Calculated properties

When AlB2-type niobium diboride (P6/mmm) (+2.4% [11-20]/[0001] shear strain) is calculated with HSE06 (remark: without LO-TO splitting), the top zone-centre optical mode is 820 1/cm. We ran MS2 on ScAlRh<sub>2</sub> (Fm-3m) and found that its E<sub>form</sub> is -1.1 eV atom⁻¹. When BaMg<sub>2</sub>Sb<sub>2</sub> (P-3m1) is calculated with PET-OMat-S (machine-learned potential), the mean phonon thermal conductivity κ<sub>ph</sub> at a temperature of 300 K is 4.520 W/(m K), the phonon thermal conductivity κ<sub>ph</sub> in the plane normal to c at room temperature is 4.597 W/(m K), the phonon thermal conductivity along the c-axis at room temperature is 4.365 W/(m K) and the average κ<sub>L</sub> at room temperature (isotopically pure) is 4.585 W/(m K). We ran MS-PBEl on C40 niobium disilicide (P6<sub>4</sub>22) and found that its volume is 15 Å³/atom. Measurements on it find a volume of 14.60 Å³/atom (diffraction). When ordered YIn<sub>1.5</sub>Al<sub>1.5</sub> (Pmmm) is calculated with HSE12s, the computed energy band gap is 0.0 eV. When MgCd<sub>2</sub>SeTe<sub>2</sub> (P3m1) is calculated with MS-PBEl, the computed energy band gap is 1.2 eV. We ran mBEEF on Al<sub>3</sub>NAs<sub>2</sub> (I-4m2) (+0.75% strain applied along the [110] axis) and found that its strain energy is 0.396 meV per atom and its tension-positive uniaxial stress is 1.004 GPa. We ran PET-OMat-S (machine-learned potential) on Heusler TaCo<sub>2</sub>Ga (-1.2% (001) biaxial strain) and found that its wavenumber of the lowest-lying optical phonon at the Brillouin zone centre (negative if imaginary) is 166.7 1/cm. We ran HSE06 on Hf<sub>2</sub>IrRh (Fm-3m) (remark: doubtful: it includes the strain energy of another functional's geometry) and found that its E<sub>form</sub> is -1.0 eV atom⁻¹. When ordered YOBr<sub>0.5</sub>I<sub>0.5</sub> (P4mm) (+4.5% [110]/[001] shear strain) is calculated with HLE17, the computed energy band gap is 4.1 eV. We ran r2SCAN on Cu<sub>2</sub>P (Fm-3m) and found that its E<sub>form</sub> is -0.1 eV atom⁻¹. When Sr<sub>3</sub>Zn<sub>3</sub>BiAs<sub>2</sub>H<sub>3</sub> (R3) (external pressure of 7.5 GPa) is calculated with r2SCAN+D3(BJ)-ATM, the volume is 17 Å³/atom. We ran HSE06 on ordered Mg<sub>0.5</sub>Cd<sub>0.25</sub>Zn<sub>0.25</sub>Te<sub>0.25</sub>Se<sub>0.75</sub> (Pmm2) (remark: doubtful) and found that its hole eff. mass (directional harmonic avg.) is 0.402 mₑ. We ran r2SCAN+D3(BJ) on SrCaZnTe<sub>3</sub> (Cmcm) and found that its relative permittivity ε<sub>r</sub> (electronic contribution, averaged over directions) is 6.552 and its n<sub>∞</sub> (orientational average) is 2.560. We ran r2SCAN on NiPdIn4 (P4/mmm) (remark: without LO-TO splitting) and found that its top zone-centre optical mode is 183 1/cm. We ran r2SCAN+rVV10 on HfNi<sub>2</sub>Si<sub>2</sub> (I4/mmm) and found that its E<sub>form</sub> is -0.8 eV atom⁻¹. We ran LDA on LaYO2Te (I4mm) and found that its volume is 20 Å³/atom. We ran HISS on Pt<sub>6</sub>Zn<sub>2</sub>N (Fm-3m) and found that its computed energy band gap is 0.0 eV. When ordered Cd<sub>0.375</sub>Hg<sub>0.25</sub>Zn<sub>0.375</sub>S (P3m1) (-1% (0001) biaxial strain) is calculated with PBEsol, the strain energy is 1.463 meV per atom and the direction-averaged in-plane stress σ<sub>ip</sub> (positive for tension) is -1.039 GPa. We ran PET-OMat-S (machine-learned potential) on Sc<sub>3</sub>PtGa<sub>5</sub> (P-62m) and found that its E<sub>form</sub> is -0.8 eV atom⁻¹. We ran r2SCAN on ordered Cs<sub>1.5</sub>Rb<sub>0.5</sub>PdTe<sub>2</sub> (C2) (external pressure of 1 GPa) and found that its maximum first-shell bond length around palladium is 2.671 Å and its change in cell volume is -4.059 %. When ordered ZnS<sub>0.25</sub>Se<sub>0.75</sub> (P3m1) is calculated with HSE06, the computed smallest direct gap is 2.448 eV. When cubic zinc peroxide (under biaxial strain of +3% in the (001) plane, other dimensions fixed) is calculated with PBEsol, the computed smallest direct gap is 2.192 eV. We ran r2SCAN on Sn4PbSeTe4 (R3m) and found that its wavenumber of the lowest-lying optical phonon at the Brillouin zone centre (negative if imaginary) is 29.52 1/cm. We ran PBEsol on VRu<sub>2</sub>Si (P4/mmm) and found that its volume is 13 Å³/atom. When Sc<sub>2</sub>SnSe<sub>4</sub> (C2/m) is calculated with PET-OMAD-S (machine-learned potential), the Hill-averaged shear modulus G<sub>H</sub> is 23.02 GPa, the Hill Young's modulus E<sub>H</sub> is 58.88 GPa, the Voigt-Reuss-Hill Poisson ratio ν<sub>VRH</sub> is 0.279, the longitudinal sound velocity v<sub>l</sub> (polycrystalline) is 3.927 km/s, the polycrystalline transverse sound velocity is 2.175 km/s and the elastic Debye temperature θ<sub>D</sub> is 244.9 K. When Mo2CP (P63/mmc) is calculated with HSE06, the computed energy band gap is 0.0 eV. When ScTi (P-3m1) (superlattice with a 2 + 2 repeat) is calculated with LDA, the volume is 19 Å³/atom. When HfTi<sub>2</sub>N<sub>2</sub> (Immm) is calculated with HISS, the DOS near E<sub>F</sub> (about ±0.2 eV) is 0.260 states/eV per atom. When Sn<sub>3</sub>SSe<sub>2</sub> (C2/c) is calculated with PBEsol, the E<sub>form</sub> is -0.5 eV atom⁻¹. We ran PBEsol on Mg2Sc2Rh3 (R-3m) (remark: without LO-TO splitting) and found that its top zone-centre optical mode is 300 1/cm. When ordered In<sub>0.75</sub>Al<sub>0.25</sub>P<sub>0.75</sub>As<sub>0.25</sub> (Cm) is calculated with PBE0, the computed smallest direct gap is 2.337 eV.